When SiO2 (phase not stated) is measured, the band gap is 9.0 eV (indirect). Within HSE06@PBE, silicon dioxide (Cmce, orthorhombic) is found to have a calculated band gap of 7.2 eV.

Within LDA, Zn4Ga7Al (Amm2) (on the lattice of Au4Ga7Al) is found to have a calculated band gap of 0.0 eV.

Within PBEsol, La2Cu2I (P-6m2, hexagonal) is found to have a calculated band gap of 0.0 eV.

In the lab, unstrained Ca2ZnN2 (crystalline Ca2ZnN2, I4/mmm) shows a band gap of 1.6 eV (powder). Ca2ZnN2 (I4/mmm) (+2.4% uniaxial strain along [110]) was studied in HSE06@PBE, where its calculated band gap equals 1.8 eV.

When unstrained SrTiO3 (cubic perovskite, Pm-3m) is measured, the band gap is 3.25 eV. cubic SrTiO3 (Pm-3m) (-3% uniaxial strain along [001]) was studied in TPSS, where its calculated band gap equals 2.1 eV.

ordered In0.5Sc0.5N (P3m1, trigonal) was studied in GW (G0W0@PBE), where its calculated band gap equals 2.1 eV.

W2MoSi6 (C222, orthorhombic) (+1.5% isotropic strain within the (100) plane) was studied in PBEsol, where its calculated band gap equals 0.0 eV.

When unstrained CdZnSe2 (alloy, F-43m) is measured, the band gap is 2.1 eV (experimental value quoted from Adachi's 2009 compilation). Within mBJ, CdZnSe2 (P3m1) (+1% biaxial strain in the (0001) plane, other dimensions held) is found to have a calculated band gap of 2.2 eV.

Within r2SCAN+rVV10, Fe4STe3 (I4mm) is found to have a calculated band gap of 0.0 eV.

Within LDA, thortveitite-type manganese(II) pyrophosphate ((100) plane strained biaxially by +1%, remaining dimensions unchanged) is found to have a calculated band gap of 1.3 eV.

In experiments on unstrained MnSi (P213), the band gap is 0 eV (a metal, no gap). B20 manganese monosilicide (-1% isotropic strain within the (001) plane) was studied in vdW-DF-cx, where its calculated band gap equals 0.0 eV.

Within PBE, MoFeB2 (Pmc21, orthorhombic) is found to have a calculated band gap of 0.0 eV.

Within r2SCAN, Sc5InN6 (P-3m1, trigonal) is found to have a calculated band gap of 0.7 eV.

Within PBEsol, Cd2GeSiO6 (R3) is found to have a calculated band gap of 2.0 eV.

In experiments on MgZn2O3 (alloy, P63mc), the band gap is 3.99 eV (film, optical transmission). MgZn2O3 (Imm2, orthorhombic) was studied in PBE, where its calculated band gap equals 1.5 eV.

Within GW (G0W0@PBEsol), YAlO3 (R-3c) (started as R-3c) is found to have a calculated band gap of 7.3 eV.

In the lab, unstrained BaZrS3 (Pnma) shows a band gap of 1.94 eV (powder). Within HSEsol, barium zirconium sulfide (P63/mmc, hexagonal) (in the BaZrSe3 lattice) is found to have a calculated band gap of 1.0 eV.

Within PW91, Li2CuI3 (P-3m1) is found to have a calculated band gap of 1.7 eV.

Within PBE+D3(BJ), ordered Sn0.75Si0.25O2 (Cmmm, orthorhombic) (+1% isotropic strain within the (100) plane) is found to have a calculated band gap of 0.6 eV.

Within RPBE, SrZrC4 (C2/m, monoclinic) is found to have a calculated band gap of 0.0 eV.

HfNbNO3 (P21, monoclinic) was studied in HSE06, where its calculated band gap equals 3.8 eV.

When unstrained Al2O3 (θ, C2/m) is measured, the band gap is 7.4 eV. Within HSE06@PBE, theta-aluminum oxide (-1.6% [010] uniaxial strain) is found to have a calculated band gap of 6.8 eV.

Within PBE+D3(BJ), CuAuClI (Pmm2, orthorhombic) is found to have a calculated band gap of 0.2 eV.

In the lab, CuGaSeTe (I-42d) shows a band gap of 1.4 eV (film, optical transmittance and reflectance). CuGaSeTe (Cc, monoclinic) was studied in PBE+D3, where its calculated band gap equals 0.3 eV.

Within TASK, ZrOTe (F-43m, cubic) is found to have a calculated band gap of 1.3 eV.

Measurements on NaF (Fm-3m) find a band gap of 11.6 eV (NaCl structure). rock-salt sodium fluoride (Fm-3m, cubic) was studied in HSE06, where its calculated band gap equals 8.9 eV.

Within PBE, PtNiGeSi (Pmn21, orthorhombic) (uniaxially strained by +1.6% along [001], zero transverse strain) is found to have a calculated band gap of 0.0 eV.

Experiment gives unstrained NiAs (niccolite, P63/mmc) a band gap of 0 eV (metallic, no gap). Within PBEsol, nickeline (NiAs) (P63/mmc) (on the lattice of MnAs) is found to have a calculated band gap of 0.0 eV.

NbW3O8 (Cmmm, orthorhombic) (+4.5% [001] uniaxial strain) was studied in vdW-DF-cx, where its calculated band gap equals 0.0 eV.

Within HSE06@PBE, zinc silicon nitride (R3m, rhombohedral) ((0001) plane strained biaxially by -2.4%, remaining dimensions unchanged) is found to have a calculated band gap of 2.3 eV.

In2AlP3 (P3m1) (+1.6% uniaxial strain along [0001], other dimensions held) was studied in HSE06, where its calculated band gap equals 1.7 eV.

Experiment gives GaP (P63mc) a band gap of 2.19 eV (nanostructure, film, 10 K, photoluminescence excitation). wurtzite gallium(III) phosphide (P63mc, hexagonal) was studied in HSEsol, where its calculated band gap equals 2.0 eV.